According to DFT-r2SCAN, hexagonal Ni2Si (dinickel silicide) (space group P-62m) has an occupied Ni d-band center of -2.25 eV.

Experiment gives Fe2O(PO4) (I41/amd) a volume of 11.08 Å³/atom (293 K, diffraction). At the r²SCAN+U level, tetragonal Fe2O(PO4) (space group I41md) shows a cell volume per atom of 11 A^3/atom.

At the DFT-r2SCAN level, tetragonal barium iron cobalt arsenide (BaFeCoAs2) (space group I-4m2) shows a net magnetic moment μ of 0.0 Bohr magnetons per atom.

According to r²SCAN+U, SrTi3O4 (space group Cmcm) has a D_calc of 4.54 g/cm3 and an E_hull (compound itself excluded from the hull) of 93 meV atom⁻¹.

According to r²SCAN+rVV10, monoclinic MnVSe3F (space group C2/m) has a D_calc of 5.28 g/cm3, an E_hull (compound itself excluded from the hull) of 42 meV atom⁻¹, a cohesion energy of 4.22 eV/atom and a DOS at E_F of 0.35 per eV per atom.

At the r²SCAN+rVV10 level, monoclinic lanthanum silver tin oxide (LaAg3SnO5) (space group P2) shows a cell volume per atom of 15 A^3/atom.

According to DFT-r2SCAN, Hf2V5Ni3 (space group P4/mmm) has a formation energy of -0.2 eV/atom.

According to DFT-HSE06, monoclinic zirconium molybdenum nitride (Zr3MoN5) (space group P21/m) has a cell volume per atom of 12 A^3/atom.

According to vdW-DF3-opt2, hexagonal titanium niobium selenide (Ti2Nb3Se6) (space group P63/mcm) has a net magnetic moment μ of 0.0 Bohr magnetons per atom.

At the DFT-r2SCAN level, cubic intermetallic Nb5Mn3 (space group Im-3m) (remark: the magnetic order is undecided) shows a net magnetic moment μ of 0.1 Bohr magnetons per atom.

At the r²SCAN+U level, monoclinic SrMnGe2O6 (space group C2/c) shows a B_0 of 102 GPa.

At the r²SCAN+U level, monoclinic iron scandium ruthenium oxide (FeScRuO5) (space group P21/c) shows a D_calc of 5.27 g/cm3 and an E_hull (compound itself excluded from the hull) of 63 meV atom⁻¹.

According to DFT-r2SCAN, tetragonal strontium ruthenium oxide (Sr7Ru8O24) (space group P4/mmm) has a B_0 of 185 GPa.

At the HSEsol level, cubic francium sodium indium chloride (Fr2NaInCl6) (space group Fm-3m) shows a calculated bandgap of 4.5 eV.

According to r²SCAN+rVV10, tetragonal cobalt aluminum selenide (CoAl2Se4) (space group P-42m) has a net magnetic moment μ of 0.0 Bohr magnetons per atom.

At the revTPSS level, Fe6Ga2B (space group Pnnm) shows a net magnetic moment μ of 1.3 Bohr magnetons per atom.

According to DFT-r2SCAN, hexagonal calcium lanthanum aluminum arsenide (Ca3LaAlAs4) (space group P-6m2) has a cell volume per atom of 27 A^3/atom.

At the r²SCAN+rVV10 level, monoclinic Cu2MgGeSe4 (space group Pc) shows a net magnetic moment μ of 0.0 Bohr magnetons per atom.

At the r²SCAN+U level, rhombohedral strontium nickel oxide (SrNi4O8) (space group R-3m) shows a net magnetic moment μ of 0.0 Bohr magnetons per atom.

At the r²SCAN+U level, Mg2Ni2AlRuO8 (space group Cmm2) shows a maximum on-site magnetic moment of 1.68 Bohr magnetons, a saturation magnetization of 0.00 T and an energy of the lowest non-ferromagnetic order relative to the ferromagnetic state of -40 meV per magnetic atom.

According to r²SCAN with spin-orbit coupling, Sr4Ca2PbSnO2 (space group Cmmm) has an E_inv (r2SCAN, negative for inverted bands) of -0.55 eV.

At the DFT-r2SCAN level, triclinic barium tin nitride (Ba3Sn3N4) (space group P-1) shows a maximum on-site magnetic moment of 0.22 Bohr magnetons, a saturation magnetization of 0.00 T, a modulus of the electron spin polarization P(E_F) of 0.00 % and an energy of the lowest non-ferromagnetic order relative to the ferromagnetic state of -40 meV per magnetic atom.

At the r²SCAN+U level, rhombohedral NiAl2GeO6 (space group R3) (remark: the magnetic order is undecided) shows a net magnetic moment μ of 0.2 Bohr magnetons per atom.

At the DFT-r2SCAN level, trigonal manganese iron germanide (MnFeGe) (space group P-3m1) shows a maximum on-site magnetic moment of 3.74 Bohr magnetons, a saturation magnetization of 0.50 T, a modulus of the electron spin polarization P(E_F) of 23 % and an energy of the lowest non-ferromagnetic order relative to the ferromagnetic state of -26 meV per magnetic atom.